[r2SCAN+rVV10] V₂RbTe₂ in P4/mmm, No. 123: largest atomic magnetic moment = 2.21 μB, volume magnetization μ0M = 0.00 T, absolute value of the spin polarization at EF = 0.0 %
[r2SCAN+rVV10] Mo₂Rb₃Br₉ in P6₃/mmc, No. 194: magnetization M = 0.00 Bohr magnetons per atom
[r2SCAN+rVV10] Ni₂KTe₂ in I4/mmm, No. 139, no spin: volume = 23.3 Å3/atom
[HSE06] monoclinic perovskite bismuth manganite in C2/c, No. 15: volume = 12.5 Å3/atom
[HSE06] BaVP₂O₈ in C2/m, No. 12: calculated electronic band gap = 3.10 eV
[r2SCAN] MgSiP₂O₈ in C2, No. 5, no spin: formation energy per atom = -2.65 eV atom⁻¹
[r2SCAN] CoFe₃LaB₄ in Pc, No. 7: volume = 10.9 Å3/atom
[r2SCAN+rVV10] (C₂H₈N)₂(Br₂)Br₂ in C2/m, No. 12: volume = 11.7 Å3/atom
[r2SCAN+rVV10] BiMn₂Ba₂Sb₃ in Imm2, No. 44: largest atomic magnetic moment = 4.19 μB, volume magnetization μ0M = 0.00 T, energy by which FM order is favored over the best competing order = -300.5 meV per magnetic atom
[r2SCAN] Bi₄Cd₃Mg₃ in Pm, No. 6: calculated density = 7.28 g cm⁻³, formation energy ΔEcp relative to the most competing phases = 25 meV atom⁻¹, atomization energy per atom = 1.88 eV atom⁻¹, total DOS at the Fermi energy = 0.15 per eV per atom
[HSE06] Ca₅BaO₆ in C2/m, No. 12: formation energy per atom = -2.86 eV atom⁻¹
[an optimally tuned hybrid (PBE-based)] La₂LiAsO₆ in R3̄, No. 148: optimally tuned short-range exact-exchange fraction = 25.0 %, Wannier function spread (tuning orbital) = 1.30 Å²
[HSE06] LaAsTe in Pnma, No. 62: calculated lowest direct bandgap = 0.47 eV
[rev-vdW-DF2] AuCl in I41/amd: calculated lowest direct bandgap = 1.65 eV
[HSEsol] Cs2AgBiBr6 in Fm-3m: calculated electronic band gap = 1.98 eV [measured: band gap = 2.3 eV (cubic double perovskite, powder, UV-Vis absorption)]
[r2SCAN+U+rVV10] MnRb₂F₅ in Cmc2₁, No. 36 (remark: the magnetic order is undecided): magnetization M = 0.50 Bohr magnetons per atom
[r2SCAN] Al₂Ti in P4/nmm, No. 129: volume = 15.7 Å3/atom [measured: Al2Ti (Cmmm): volume = 16.09 Å³/atom (diffraction)]
[r2SCAN] SrNa₂P₄O₁₂ in I4̄, No. 82: calculated electronic band gap = 6.28 eV
[r2SCAN+rVV10] Y6PtI10 in P-1: volume = 36.9 Å3/atom
[r2SCAN] Rh₆NbDy in Fm3̄m, No. 225: formation energy per atom = -0.56 eV atom⁻¹
[r2SCAN+U] Ac₂NiBaO₅ in Immm, No. 71: largest atomic magnetic moment = 1.63 μB, volume magnetization μ0M = 0.00 T, energy by which FM order is favored over the best competing order = -48 meV per magnetic atom
[r2SCAN] CsZnAs in P63/mmc: magnetization M = 0.00 Bohr magnetons per atom
[HSE06] TcMnO₃ in Pnma, No. 62: largest atomic magnetic moment = 4.19 μB, volume magnetization μ0M = 0.00 T
[r2SCAN+rVV10] LiReO4 in P31c: magnetization M = 0.00 Bohr magnetons per atom